We ran HSE06 on WOCl3 (Imm2) and found that its calculated least direct gap is 1.39 eV.
We ran HSE06 on AcN (Fm-3m) and found that its calculated least direct gap is 0.51 eV.
When KSrCeSbO6 (F-43m) is calculated with HSE06, the calculated least direct gap is 4.07 eV.
We ran HSE06 on PtGeAs (P21/c) and found that its calculated least direct gap is 0.51 eV, its calculated band gap with spin-orbit coupling is 0.20 eV and its density is 10.55 g/cm³.
When Sr5Au2O8 (I4/mmm) is calculated with HSE06, the calculated least direct gap is 2.98 eV.
We ran HSE06 on HgZnBO3 (Cm) and found that its calculated least direct gap is 3.79 eV.
We ran HSE06 on InHfF7 (Cmcm) and found that its calculated least direct gap is 7.49 eV.
We ran r2SCAN+rVV10 on PbHfO3 (R-3c) and found that its calculated least direct gap is 3.17 eV. When PbHfO3 (perovskite, Pbam) is measured, the band gap is 3.4 eV (optical measurement).
When ScSCl (Pmmn) is calculated with HSE06, the calculated least direct gap is 3.17 eV.
We ran HSE06 on H2B2P2O7 (C2) and found that its calculated least direct gap is 8.05 eV.
We ran r2SCAN+D4 on Hf2Se3S3 (Pm) and found that its calculated least direct gap is 0.84 eV.
When cubic Na3SbSe4 is calculated with r2SCAN+rVV10, the calculated least direct gap is 1.36 eV.
When 4H-SnS2 (P63mc) is calculated with HSE06, the calculated least direct gap is 2.39 eV. When SnS2 (CdI2 type (C6), P-3m1) is measured, the smallest direct gap is 2.88 eV (direct transition, optical absorption).
We ran HSE06 on BeO (F-43m) and found that its calculated least direct gap is 9.59 eV, its density is 3.06 g/cm³ and its energy above competing phases is 8 meV/atom. Measurements on BeO (P63mc) find a density of 3 g/cm³ (300 K). Measurements on BeO (wurtzite, P63mc) find a band gap of 10.6 eV.
When Li2VO2N (Cmc21) is calculated with r2SCAN+rVV10, the calculated least direct gap is 2.73 eV.
When Zn3Si2S3 (R3m) is calculated with HSE06, the calculated least direct gap is 1.14 eV.
When Na2HgO2 (I4/mmm) is calculated with HSE06, the calculated least direct gap is 3.05 eV.
When LiAuAs2I8 (P2) is calculated with HSE06, the calculated least direct gap is 2.59 eV.
We ran HSE06 on Zn2BrF3 (P21) and found that its calculated least direct gap is 4.50 eV.
We ran HSE06 on Rb3TbF6 (P21/c) (remark: 4f levels left out) and found that its calculated least direct gap is 8.45 eV.
We ran HSE06 on AgBiHgI6 (C2) and found that its calculated least direct gap is 2.11 eV.
We ran HSE06 on LuAcS3 (Pnma) and found that its calculated least direct gap is 1.51 eV.
We ran HSE06 on Li2CrO4 (Cmcm) and found that its calculated least direct gap is 3.88 eV.
We ran HSE06 on LiBeH2(BH4) (C2) and found that its calculated least direct gap is 6.33 eV.
We ran HSE06 on B2S3 (P21/c) and found that its calculated least direct gap is 3.27 eV.
When GeBrCl (Pc) is calculated with HSE06, the calculated least direct gap is 3.22 eV.
When BaCa(BO3)F (P-62m) is calculated with HSE06, the calculated least direct gap is 4.71 eV.
When K2SiF6 (P-3m1) is calculated with HSE06, the calculated least direct gap is 10.04 eV. In the lab, K2SiF6 (Fm-3m) shows an optical gap of 9.6 eV (powder, 7.3 K, exciton peak in synchrotron VUV luminescence excitation spectrum).
When cubic perovskite CsZnF3 is calculated with HSE06, the calculated least direct gap is 6.71 eV.
We ran HSE06 on LiCu3Se2 (C2/m) and found that its calculated least direct gap is 0.82 eV.
We ran HSE06 on BaLa2S4 (I-42d) and found that its calculated least direct gap is 3.06 eV.
When K2NaCrF6 (Fm-3m) is calculated with r2SCAN+U, the calculated least direct gap is 4.15 eV.